Computed values

MnP-type PdSi (space group Pnma), +1.5% biaxial strain in the (001) plane, other dimensions held by rev-vdW-DF2 => calculated bandgap energy 0.0 eV; vs lab value: unstrained PdSi (B31, Pnma): band gap 0 eV (a metal, no gap)
TiSe2, freestanding sheet by LDA => WF 5.5 eV
Pb3ZrO5 (space group No. 140), P = 6 GPa by LDA => calculated minimum direct band gap 1.465 eV
GeS, freestanding sheet by HSE06@PBE => IP 5.6 eV
CoSb2Te4, freestanding sheet, both in-plane lattice constants changed by +0.75% by MACE-MPA-0 (machine-learned potential) => E(ε) − E(0) 0.685 meV atom⁻¹, mean in-plane 2D stress (positive = tensile) 0.682 N/m
Nd2O2Te (space group No. 164) by MACE-MPA-0 (machine-learned potential) => lowest Γ-point phonon frequency excluding acoustic modes (imaginary reported as negative) 83.26 1/cm
Ge3C2S2 (space group No. 143), ε_biax = +3% in the (0001) plane by AM05 => mean density of states in a window of roughly ±0.4 eV centred on EF 0.172 states/eV per atom
Ge2Sb2O5 (space group P-3m1) by LDA => ΔEf -0.9 eV atom⁻¹
LiSnO3 (space group No. 99) by SevenNet-0 (machine-learned potential) => ΔEf -1.3 eV atom⁻¹
cubic CsPbCl3 (space group Pm-3m) by LDA => cell volume per atom 33 Å^3/atom; vs lab value: volume 35.22 Å³/atom (diffraction)
Nb3Sn (space group No. 221), [001], [110] shear strain component = +2.4% by PBEsol => ⟨dNN⟩ 2.925 Å, shortest center-to-vertex distance in the Sn coordination polyhedron 2.925 Å, longest Sn–neighbour distance in the first coordination sphere 2.975 Å
wurtzite GaP (space group No. 186), [11-20], [0001] shear strain component = +3.6% by PBEsol => calculated minimum direct band gap 1.233 eV; vs lab value: GaP (P63mc): band gap 2.19 eV (nanostructure, film, 10 K, photoluminescence excitation)
CrAu4 (space group No. 87), +1% [100] uniaxial strain by PW91 => net spin moment 0.8 μB per atom
Sc2In3AlN6 (space group No. 25) by PBEsol => electron band mass 0.14 m_0
LiBiCl4 (space group C2/m) by PBE+D3(BJ) => B0 16 GPa
MgO (space group No. 136) by PET-OMAD-S (machine-learned potential) (remark: without LO-TO splitting) => maximum zone-center phonon frequency (no LO-TO splitting) 591 1/cm; vs lab value: MgO (rocksalt, Fm-3m): highest zone-centre phonon 401 cm⁻¹ (powder, IR absorption)
Ga3AlPBi3 (space group No. 8) by PBE => cell volume per atom 30 Å^3/atom
Hf3ZrO8 (space group P-42m), +1% uniaxial strain along [001] by HSE06@PBE => calculated bandgap energy 6.4 eV
Fe3PtNi8 (space group No. 47), ε_biax = -1.5% in the (001) plane by PBEsol => net spin moment 1.1 μB per atom
Sr2NiWO6 (space group I4/m) by mBJ => calculated bandgap energy 3.2 eV; vs lab value: band gap 3.3 eV (powder, UV-vis diffuse reflectance)
WMoTe4, sheet, -2% biaxial strain in its plane by PBEsol => conduction band minimum below the vacuum level 3.6 eV
CdSnN2 (space group P-4m2), on the lattice of ZnSnN2 by PBE => ⟨dNN⟩ 2.053 Å, average distance from the Cd site to its 4 nearest neighbors 2.150 Å
SiO2 (space group No. 9) by HSE06@PBE => calculated minimum direct band gap 7.424 eV; vs lab value: SiO2 (P42/mnm): optical gap 8.75 eV (single crystal, 290 K, optical absorption threshold)
Dy2IrNi (space group No. 225), +1% [001] uniaxial strain by PBEsol => max. atomic spin moment ms 4.691 μB